DFT results

VNi5 [Cmmm], +3% uniaxial strain along [001], other dimensions held; MEAM (force field) (remark: doubtful: it relaxed to a cell whose proportions differ from the given one's by over 8%); total energy per atom referenced to zero strain: 10.58 meV/atom; uniaxial tensile stress (negative in compression): 8.701 GPa
CGeSi₄Sn₂ [P1]; PBEsol; density of electronic states g(E) within roughly 0.4 eV on either side of the Fermi level: 0.292 states/eV per atom; relative energy vs. the Cm ordering with 100% heteroatomic pairs: -103.7 meV/atom
Li₃OPSe₃ [Cm]; SevenNet-0 (machine-learned potential); B0: 23 GPa
Pt2Ag3 [I4/mmm]; PBEsol+SOC; density of electronic states g(E) within roughly 0.2 eV on either side of the Fermi level: 0.533 states/eV per atom
PtSn4-type IrSn₄, biaxial ε∥ = -2.4%, (010) plane; CHGNet 0.3.0 (machine-learned potential); average volume per atom: 23.9 Å^3/atom [experiment: unstrained IrSn4 (I41/acd): volume 22.66 Å³/atom (diffraction)]
NiPt₃Si₈ [Pm3̄m], biaxial ε∥ = +2.4%, (110) plane; r2SCAN; theoretical density: 7.728 g/cc; mean NN distance: 2.416 angstrom; shortest Ni nearest-neighbour distance: 2.387 angstrom; maximum distance from Ni to its first-shell neighbors: 2.397 angstrom; out-of-plane strain normal to (110): -2.813 %
Pd₇Tl [Fm3̄m]; PBEsol; wavenumber of the lowest-lying optical phonon at the Brillouin zone centre (negative if imaginary): 82.15 cm^-1
GeWZr [P4/nmm]; HSE12; calculated electronic band gap: 0.00 eV
Rh8Cu [I4/mmm], +1.5% shear strain between [001] and [100]; PBEsol; density of electronic states g(E) within roughly 0.2 eV on either side of the Fermi level: 1.669 states/eV per atom; total energy per atom referenced to zero strain: 1.550 meV/atom; tangential stress: 2.456 GPa
Al₃Ru₂ [I4/mmm], under uniaxial strain of -0.75% in the [100] direction; WC (remark: doubtful: the average over energy may be far from the value at the Fermi level itself, and can even change the other way); density of electronic states g(E) within roughly 0.2 eV on either side of the Fermi level: 0.267 states/eV per atom
BiGaPt₂Zr₂ [I4̄2d]; PBEsol (remark: doubtful); ε∞ (isotropic average): 19.44; long-wavelength index of refraction (isotropic average): 4.409
Ir₃Ru₇ [P6̄m2]; PET-OMat-S (machine-learned potential); formation enthalpy: -0.03 eV per atom
CSn₂Y₄ [I4/mmm]; PBEsol; average volume per atom: 25.3 Å^3/atom
Fe₂Pd₂Pt₃ [C2/m], parallel (FM) spin order; HSE06; net magnetic moment μ: 1.17 μB/atom
Ge2Si5C [P3m1], at 12 GPa; HSE06; calculated electronic band gap: 0.00 eV
Cs2MnCl4 [I4/mmm]; PBEsol (remark: not the ground state; doubtful); electron effective mass: 1.28 m_e
ordered Hf₃Al₀.₅Ga₀.₅ [P6̄m2]; r2SCAN; formation enthalpy: -0.24 eV per atom
InAl3PAs3 [Pmm2], -2.4% uniaxial strain along [001]; PBEsol; total energy per atom referenced to zero strain: 2.630 meV/atom; uniaxial tensile stress (negative in compression): -1.443 GPa
Al₃As₃GaSb [P3m1], biaxial ε∥ = +2.4%, (0001) plane; PBEsol; average volume per atom: 25.4 Å^3/atom
cubic F₃Fe [Pm3̄m], AFM ↑↓↑↓; LDA; net magnetic moment μ: 0.00 μB/atom
CdMg₂S₄Zn [Cm]; vdW-DF-cx; calculated lowest direct band-gap energy E_dir: 2.154 eV
CuInTe₂ [Pmn2₁]; PBEsol; formation enthalpy: -0.18 eV per atom [experiment: CuInTe2 (I-42d): formation enthalpy -107.1 kJ/mol]
AlO₂SY [P4mm], biaxial ε∥ = -1.2%, (001) plane; SevenNet-l3i5 (machine-learned potential); total energy per atom referenced to zero strain: 3.898 meV/atom; average in-plane normal stress (+ tensile, − compressive): -3.599 GPa
Ba2Au2STeF2 [P4mm]; MN15; calculated electronic band gap: 2.82 eV
InPd₅Zr₄ [P4/mmm]; SevenNet-l3i5 (machine-learned potential); formation enthalpy: -0.59 eV per atom
MnAu2Sn [Fm-3m], -1.5% uniaxial strain along [111]; PBEsol; a-axis length: 6.587 angstrom; theoretical density: 13.20 g/cc; mean NN distance: 2.807 angstrom; shortest Mn nearest-neighbour distance: 2.801 angstrom; maximum distance from Mn to its first-shell neighbors: 2.869 angstrom; average transverse strain: 0.546 %
Pb₆Se₈Si [F4̄3m]; r2SCAN; calculated lowest direct band-gap energy E_dir: 2.054 eV
Cs₂KRbS₆ [Cm]; LDA; electron effective mass: 0.68 m_e
AuLiO₄Sr₂ [P4/mmm]; SevenNet-l3i5 (machine-learned potential); average volume per atom: 14.5 Å^3/atom
C12H10CuN12 [P-1], +0.75% biaxial strain in the (001) plane; r²SCAN+D3(BJ); maximum distance from H to its first-shell neighbors: 1.083 angstrom; out-of-plane strain normal to (001): -0.700 %
CaCd₂K₂Te₄ [C2/m]; r2SCAN; average volume per atom: 35.3 Å^3/atom
NaNbO3 [Pm-3m], at 8 GPa; WC (remark: doubtful); electron effective mass: 0.38 m_e